First-principles data

Experimentally, Cu2LiP2 (I4/mmm) has a volume of 14.43 Å³/atom (diffraction). Within r²SCAN, Cu$_2$LiP$_2$ (I4/mmm, no. 139) is found to have a volume per atom of 14 A^3/atom.